r2SCAN+rVV10 predicts that rhombohedral Ag2 Cl6 Tc1 (R-3) has a cell volume per atom of 22.4 Å3/atom.
Experiment gives Te2SO7 (Pmn21) a volume of 14.33 Å³/atom (diffraction). r2SCAN+rVV10 predicts that Te2SO7 (Pmn21) has a cell volume per atom of 14.2 Å3/atom.
As measured, Ni2 O4 Si1 (Pnma) has a volume of 10.10 Å³/atom (298 K, diffraction). r2SCAN+U gives orthorhombic Ni2 O4 Si1 (Pnma) a cell volume per atom of 10.2 Å3/atom.
r²SCAN predicts that a randomly substituted solid solution of InxMn1−xN (x = 0.75) (P63mc) has a cell volume per atom of 14.6 Å3/atom.
When BaTiO3 (Pm-3m) is measured, the volume is 13.61 Å³/atom (diffraction). r²SCAN gives cubic BaTiO3 (Pm-3m) a cell volume per atom of 12.7 Å3/atom.
r²SCAN predicts that a randomly substituted solid solution of SnxTi1−xO2 (x = 0.119) (P42/mnm) has a cell volume per atom of 10.6 Å3/atom.
r2SCAN+rVV10 gives monoclinic Gd1 P1 S3 Se1 (P21/m) a cell volume per atom of 24.0 Å3/atom.
r²SCAN gives a randomly substituted solid solution of ScxCa1−xGe (x = 0.233) (Cmcm) a cell volume per atom of 23.1 Å3/atom.
r2SCAN+rVV10 gives hexagonal Br1 Gd1 H1 N1 (P63mc) a cell volume per atom of 17.5 Å3/atom.
r2SCAN+rVV10 predicts that CaSn2As2 (R-3m) has a cell volume per atom of 25.9 Å3/atom.
r2SCAN+rVV10 predicts that TaWTe4 (Pmn21) has a cell volume per atom of 26.1 Å3/atom.
r²SCAN gives trigonal Ba1 O6 Ru2 (P-31m) a cell volume per atom of 14.9 Å3/atom.
When CsBiF6 (R-3) is measured, the volume is 18.78 Å³/atom (diffraction). r²SCAN gives CsBiF6 (R-3) a cell volume per atom of 18.7 Å3/atom.
r²SCAN predicts that a randomly substituted solid solution of CrxNi1−xB (x = 0.25) (Cmcm) has a cell volume per atom of 8.1 Å3/atom.
r²SCAN gives orthorhombic Mg1 O2 Sr1 (Pnma) a cell volume per atom of 13.8 Å3/atom.
r²SCAN gives monoclinic O2 Sc5 (C2/c) a cell volume per atom of 16.7 Å3/atom.